Simulation summary

r2SCAN+SOC run on PdPbO₂ [No. 74], p-type carriers (remark: The undoped crystal's own electrons and holes change the coefficient by 10 μV/K or more up to 10¹⁹ per cm³ at 300 K, up to 10²⁰ at 600 K and up to 10²⁰ at 900 K, and the second set's often at heavier doping and lower temperature too. Those values hang on the overlap, and on giving electrons and holes the same relaxation time. r2SCAN can close a real gap. HSE06 gives these bands a gap of 0.94 eV) finished: highest power factor over relaxation time (with a coefficient of at least 100 microvolt per K, 900 K) = 11 ×10¹⁰ W/(m K² s)
r2SCAN+SOC run on Sr4SnTe5 [I4/mmm] (remark: The undoped crystal's own electrons and holes change the coefficient by 10 μV/K or more up to 10¹⁸ per cm³ at 900 K, and the second set's often at heavier doping and lower temperature too. Those values hang on the gap, and on giving electrons and holes the same relaxation time. r2SCAN usually makes a gap too narrow. HSE06 gives these bands a gap of 1.08 eV) finished: undoped conductivity over relaxation time (600 K) = 0.0017 ×10¹⁸ per Ω m s, undoped conductivity over relaxation time (900 K) = 0.048 ×10¹⁸ per Ω m s
HSE run on Sr2ZnWO6 [I4/m] finished: electronic permittivity = 4.15, refractive index = 2.04, birefringence = 0.009, reflectance below the gap = 0.117, electronic polarisability = 15.3 Å³ per formula unit
PBEsol+U run on FeBiO₃ [No. 99] (remark: has imaginary modes; without LO-TO splitting) finished: top optical phonon = 620 cm⁻¹ [expt.: FeBiO3 (R3c): highest zone-centre phonon = 598.84 cm⁻¹ (E mode, highest Raman-active mode)]
r²SCAN run on InO(OH) [Pmn21] finished: volume = 10.0 Å³ per atom [expt.: volume = 9.80 Å³/atom (diffraction)]
r2SCAN+rVV10 and HSE06 run on Fe(C₃H₆O)₂(SCN)₂ [No. 2] finished: highest polar longitudinal frequency = 3174 cm-1
r²SCAN run on NaBa3TaO6 [R-3c] finished: mean on site force constant (Na) = 63 N/m, mean on site force constant (Ba) = 109 N/m, mean on site force constant (Ta) = 450 N/m, mean on site force constant (O) = 142 N/m
r²SCAN run on Ga8As7P [F-43m], Ga 2p core level, reference: gallium, in space group 64 finished: binding energy from the valence band top = 1116.67 eV, binding energy shift = 0.27 eV, initial state part of the shift = -0.33 eV, screening part of the shift = 0.59 eV